First-principles data

Ti2AgC in P63/mmc, hexagonal was studied in r²SCAN, where its volume equals 14 Å^3/atom.
LaMnAsO6 in P312, trigonal was studied in r²SCAN, where its volume equals 12 Å^3/atom.
Within r²SCAN, Ti6AlGeH2 in Fm-3m, cubic is found to have a volume of 13 Å^3/atom.
RaCuMn2O6 in Cm, monoclinic was studied in r²SCAN, where its volume equals 14 Å^3/atom.
CaUN2 in I41/amd was studied in GGA-PBE, where its volume equals 15 Å^3/atom.
Within r²SCAN, Rb2AgNbS4 in I-4, tetragonal is found to have a volume of 30 Å^3/atom. As measured, Rb2AgNbS4 (Fddd) has a volume of 29.60 Å³/atom (diffraction).
Within r²SCAN, RaMn2Bi2 in P-3m1, trigonal is found to have a volume of 34 Å^3/atom.
Within r²SCAN, Li2CdGeS4 in Pmn21, orthorhombic is found to have a volume of 21 Å^3/atom. In the lab, it shows a volume of 21.10 Å³/atom (296 K, diffraction).
Li2Mg4NiMnO8 in I4/mmm, tetragonal was studied in r2SCAN+rVV10, where its volume equals 9 Å^3/atom.
Within r2SCAN+U, Sr3Fe2O5 in Cmmm, orthorhombic is found to have a volume of 14 Å^3/atom.
DyCuS2 in R-3m, rhombohedral was studied in rev-vdW-DF2, where its volume equals 19 Å^3/atom. When DyCuS2 (Pnma) is measured, the volume is 20.95 Å³/atom (diffraction).
LiPO3 in C2221, orthorhombic was studied in HSE, where its volume equals 12 Å^3/atom. Experimentally, LiPO3 (P21/c) has a volume of 11.91 Å³/atom (diffraction).
CaCdZn in Pnma, orthorhombic was studied in r²SCAN, where its volume equals 23 Å^3/atom.
Within GGA-PBE, Ti5As3 in P63/mcm, hexagonal is found to have a volume of 16 Å^3/atom.
VSiO(PO4)2 in P4/ncc was studied in r2SCAN+U, where its volume equals 12 Å^3/atom. Experiment gives VSiO(PO4)2 (P4/ncc) a volume of 12.02 Å³/atom (diffraction).
Within r2SCAN+rVV10, Cs2HgSe2 in Pbam is found to have a volume of 40 Å^3/atom. In the lab, Cs2HgSe2 (Pbam) shows a volume of 39.83 Å³/atom (100 K, diffraction).
Within r²SCAN, Lu3BC3 in P4/mmm is found to have a volume of 14 Å^3/atom.
Within GGA-PBE, Sc7Sn2B10 in P-6m2, hexagonal is found to have a volume of 13 Å^3/atom.
LiCa2CuN2 in Pmmm, orthorhombic was studied in r²SCAN, where its volume equals 15 Å^3/atom.
Within r2SCANh, NaLi2Sb in Fm-3m, cubic is found to have a volume of 20 Å^3/atom.
Within r2SCAN+rVV10, Tl3OI in Pnma, orthorhombic is found to have a volume of 29 Å^3/atom.
Zr2Cr3B14 in P-6m2, hexagonal was studied in r²SCAN, where its volume equals 8 Å^3/atom.
Within LDA, Bi2Ge2Te5 in P-3m1, trigonal is found to have a volume of 29 Å^3/atom.
Within r2SCAN+rVV10, BiSiSe3 in R-3, rhombohedral is found to have a volume of 27 Å^3/atom.